* SnSbTe3 (P21/m, No. 11), (001) facet: r2SCAN+rVV10 surface energy σ 0.18 J m-2
* Zr2W3Re (P4332, No. 212), (111) facet: r²SCAN surface energy σ 3.25 J m-2
* hafnia (Pbca, No. 61): r²SCAN bulk modulus B 225 GPa; vs lab value: bulk modulus = 220 GPa (at room temperature, by x-ray diffraction under pressure)
* TaRe4N3 (P-6m2): r²SCAN calculated E_g 0.00 eV
* Ba4CoTa2NbO12 (R-3m, No. 166): r²SCAN V/N 13.7 Å3/atom
* Zr4PbO2 (P63/mmc, No. 194), (10-12) facet: r²SCAN (remark: perhaps lowered by a distortion) surface energy σ 1.25 J m-2
* Pt7AuSb16 (P-1, No. 2): r2SCAN+rVV10 net magnetic moment μ 0.00 μB per atom
* wulfenite (PbMoO4) (I41/a): r²SCAN formation energy -1.98 eV per atom; vs lab value: formation enthalpy = -1051.9 kJ/mol (wulfenite, 298.15 K)
* Pt3Ga2Si4 (P-3m1), (01-12) surface: r²SCAN surface energy σ 1.14 J m-2
* ThScAl (I4/mmm): r²SCAN V/N 26.0 Å3/atom
* TaAsO5 (C2, No. 5): r²SCAN mass density 5.28 g/cm^3, energy above the lowest-energy combination of other phases 22 meV/atom, cohesive energy per atom 5.78 eV per atom
* CeTbSe3 (Pnma, No. 62): HSE06 (remark: 4f levels left out) calculated smallest direct gap 1.06 eV